Computed values

formula	symmetry	case	measured	method	remark	result
Cd<sub>6</sub>SeS<sub>3</sub>Te<sub>2</sub>	C2	-	-	DFT (LDA)	-	theoretical band gap 0.27 eV
CaAgRhH6	F-43m	-0.75% uniaxial strain along [001]	-	DFT-PBEsol	without LO-TO splitting	top optical phonon 1905 cm-1
RhCdTlCl<sub>6</sub>	P312	+1% (10-10) biaxial strain, out-of-plane dimension fixed	-	hybrid DFT (HSE06)	-	theoretical smallest direct gap 3.426 eV; energy relative to the unstrained cell 0.749 meV/atom; mean in-plane stress, positive in tension 0.395 GPa
Mn<sub>3</sub>V<sub>2</sub>Ti	P4/mmm	constrained to the TiNb<sub>2</sub>Mn<sub>3</sub> lattice	-	optB88-vdW	doubtful	density of states within about 0.2 eV of the Fermi level 0.488 states/eV per atom; spin polarisation near the Fermi level -45.35 %; largest spin moment on one atom 1.203 μB
MoAl<sub>2</sub>Ba<sub>3</sub>O<sub>9</sub>	P-3m1	at p = 4 GPa	-	hybrid DFT (HSE06)	-	change in volume -2.465 %
AgTi<sub>2</sub>	I4/mmm	[001] axis strained by -1.5%, remaining dimensions unchanged	-	DFT (r2SCAN)	-	mean distance to the nearest neighbour 2.813 Å; shortest distance from Ti to its first shell of neighbours 2.779 Å; longest distance from Ti to its first shell of neighbours 2.942 Å
Sc2RhZn	P4/mmm	-	-	DFT-PBEsol	-	phonon-limited resistivity at 300 K 16.0 μΩ cm
AlW<sub>2</sub>ZrC<sub>2</sub>	P6<sub>3</sub>/mmc	-	-	PET-OMAD-S (machine-learned potential)	-	shear modulus (Hill average) 129.4 GPa; Young's modulus (Hill average) 323.5 GPa; elastic constant C11 370.2 GPa; elastic constant C12 138.8 GPa; elastic constant C13 146.1 GPa; elastic constant C33 342.4 GPa
MgBi2O6	C2/m	-	-	rMS-RPBEl	-	energy of formation -0.91 eV/atom
Al<sub>3</sub>InP<sub>3</sub>Sb	Pmm2	-	-	hybrid DFT (HSE06)	doubtful	mean electron mass 0.29 m_e
In<sub>2</sub>Co	I4/mcm	-	-	hybrid DFT (HSE06)	doubtful	lowest optical phonon at the zone centre (negative if imaginary) 17.86 cm⁻¹
Al<sub>3</sub>InPSb<sub>3</sub>	Pmm2	-	-	PET-OMat-S (machine-learned potential)	-	bulk modulus 51 GPa
BeLi<sub>2</sub>SiTe<sub>4</sub>	I-4	-	-	DFT (r2SCAN)	-	static permittivity 8.2
Cu<sub>2</sub>Si	Fm-3m	-	-	HISS	-	density of states within about 0.2 eV of the Fermi level 0.292 states/eV per atom; mean Fermi velocity 13.49 10⁵ m/s
W<sub>2</sub>GeSi<sub>3</sub>	Cm	-	-	TM	-	density of states within about 0.2 eV of the Fermi level 0.098 states/eV per atom
CaAl2C2	P-3m1	-	-	DFT-PBEsol	-	elastic constant C13 48.99 GPa; elastic constant C33 244.7 GPa; elastic constant C44 108.6 GPa; Poisson's ratio (Hill average) 0.165; longitudinal speed of sound in a polycrystal 9.579 km/s; transverse speed of sound in a polycrystal 6.070 km/s
famatinite-type Cu<sub>3</sub>AsSe<sub>4</sub>	-	[110], [001] shear strain component = +3%	-	PET-MAD-S 1.6 (machine-learned potential)	without LO-TO splitting	top optical phonon 223 cm-1
BaHfP2	R-3m	-	-	DFT-PBEsol	-	volume 23.5 Å³/atom
HfNbC2	R-3m	-	-	DFT (r2SCAN)	-	volume 11.8 Å³/atom
ScCsTe<sub>2</sub>	P6<sub>3</sub>/mmc	-	-	DFT-PBEsol	without LO-TO splitting	top optical phonon 241 cm-1
β-NaFeO2-type magnesium silicon nitride	-	+1.6% (001) biaxial strain, out-of-plane dimension fixed	MgSiN2 (Pna21): smallest direct gap = 6.35 eV (film, optical transmittance)	M06-SX	-	theoretical smallest direct gap 6.036 eV
Zr2NbMo3	R-3m	-	-	PET-OMAD-S (machine-learned potential)	-	bulk modulus 165 GPa
Ni<sub>3</sub>CoAgNb	R3m	-	-	MACE-MPA-0 (machine-learned potential)	-	volume 12.9 Å³/atom
LiRuF6	P312	+1.2% biaxial strain in the (0001) plane	-	r2SCAN-L	-	volume 11.8 Å³/atom